crystal, space group, case, method, cell volume per atom [Å3/atom], experimental value
Y3Ag2Al, P4/mmm, -, r2SCAN meta-GGA, 23.7, -
Ti2CN, Pnnm, -, HSEsol, 9.5, -
CsCdHgGaSe4, C2, -, DFT (PBEsol), 30.4, -
beta-ErH2, -, -1% biaxial strain in the (110) plane, DFT (PBEsol), 11.2, unstrained ErH2 (Fm-3m): volume 11.20 Å³/atom (diffraction)
Rh2Sn3Ge, Fmm2, -, r2SCAN meta-GGA, 18.8, -
Na3Li3TePo2, Imm2, -, SCAN, 29.0, -
InNbO4, I41/a, -, DFT (PBEsol), 11.4, InNbO4 (P2/c): volume 11.96 Å³/atom (diffraction)
Mg2Cd5S7, R3m, -, r2SCAN meta-GGA, 24.6, -
PtNiTe4, C2/m, -, optB88-vdW, 25.8, -
Cd3HgSb4As4, R3m, +1.5% biaxial strain in the (0001) plane, r2SCAN-L, 27.6, -
In2TeS4, C2/m, -1.5% biaxial strain in the (001) plane, rVV10, 26.4, -
AgAlS2, P-4m2, at 0.5 GPa, rev-vdW-DF2, 21.2, AgAlS2 (P3m1) at ambient pressure: volume 18.14 Å³/atom (diffraction)